ScAl2N3 in Cm, #8 was studied in DFT (PBE), where its density equals 3.279 g/cm³, its mean distance to the nearest neighbour equals 1.930 Å, its lattice constant a equals 11.76 Å, its lattice constant b equals 3.260 Å, its lattice constant c equals 7.654 Å and its β of the conventional cell equals 103.3 °.
Within DFT (PBE), rutile nickelous fluoride is found to have a volume of 11 Å³/atom. In experiments on it, the volume is 11.11 Å³/atom (diffraction).
Within DFT (PBE), BiTaO4 (bismuth orthotantalate) in I-4m2, #119 (at 5 GPa) is found to have a theoretical smallest direct gap of 2.601 eV. As measured, BiTaO4 (P-1) at ambient pressure has a band gap of 3.06 eV (powder, UV-vis diffuse reflectance).
Within GW (G₀W₀@PBE), GaN in P63/mmc is found to have a theoretical smallest direct gap of 2.845 eV. In experiments on GaN (hexagonal, P63mc), the band gap is 3.4 eV.
Within DFT (PBEsol), YSc2InN4 in R-3m is found to have a hole mass (harmonic mean over directions) of 0.403 m_e, a shear modulus (Hill average) of 120.0 GPa, a Young's modulus (Hill average) of 297.8 GPa, an elastic constant C11 of 370.9 GPa and an elastic constant C12 of 109.0 GPa.
Within optB86b-vdW, Sc3Co2Ge3 in Cmcm, #63 ((001)-plane biaxial strain: -1%) is found to have a density of states within about 0.4 eV of the Fermi level of 0.668 states/eV per atom.
CoPdNi2 in R3m, #160 was studied in DFT-LDA, where its volume equals 11 Å³/atom.
Within DFT (PBEsol), AgCuIn in P3m1 (remark: doubtful: it includes the strain energy of another functional's geometry) is found to have a formation energy of 0.1 eV/atom.